CdTiO3 (space group Pnma) | optPBE-vdW | calculated smallest direct gap: 2.221 eV; vs experimental value: band gap = 2.8 eV (powder, diffuse reflectance)
In₃Al₂P₂As₃ (space group #44) | DFT-HSE06 | calculated smallest direct gap: 1.485 eV
AgCdAlTe₃ (space group #8) | DD-PBE0 | calculated smallest direct gap: 1.039 eV
LiNbO3-type ZnGeO₃ | DFT-HSE06 | calculated smallest direct gap: 3.633 eV | median optical transition energy E_med: 11.84 eV
AlGa₃S₄Br₄ (space group #8), constrained to the AlGa₃S₄I₄ lattice | DFT (LDA) | calculated smallest direct gap: 2.158 eV
ZnTe (space group F-43m), +2.4% shear strain between [110] and [001] | DFT-r2SCAN | calculated smallest direct gap: 1.705 eV; vs experimental value: unstrained ZnTe (F-43m): band gap = 2.26 eV (bulk)
HgMg₄Se₂Te₃ (space group #160) | DFT-HSE06 | calculated smallest direct gap: 1.555 eV | hole effective mass (harmonic mean over directions): 0.303 m_e
CdZn7O8 (space group P3m1), -1% biaxial strain in the (11-20) plane | DFT-HSE06 | calculated smallest direct gap: 1.722 eV | strain-induced change in total energy: 1.560 meV per atom | mean in-plane stress (negative in compression): -1.860 GPa
NaAgTlAlS₄ (space group #82), constrained to the CuAgTlAlS₄ lattice | mBJ | calculated smallest direct gap: 2.302 eV
NaLa₂TlSe₄ (space group #10) | PBE0 | calculated smallest direct gap: 3.099 eV
C₂N₂ (space group #61), P = 1 GPa | GLLB-SC | calculated smallest direct gap: 7.047 eV
villiaumite (NaF), -1.6% (001) biaxial strain | HSE06@PBE | calculated smallest direct gap: 8.658 eV; vs experimental value: unstrained NaF (Fm-3m): band gap = 11.5 eV (approximate)